Simulation summary

Formula	Symmetry	Case	experiment	Method	Remark	Highest zone-center phonon [cm-1]
B1 LiF	-	-	highest zone-centre phonon = 305.2 cm⁻¹	DFT (PBE)	without LO-TO splitting	270
SiSn	C2/c	-1% biaxial strain in the (001) plane	-	MACE-MPA-0 (machine-learned potential)	without LO-TO splitting	394
B2 TaMo	-	biaxially strained by +1% in the (111) plane	-	SevenNet-l3i5 (machine-learned potential)	without LO-TO splitting	163
Cd1 Se1 Sn1 Te1	Pmm2, no. 25	-	-	DFT (PBE)	without LO-TO splitting	150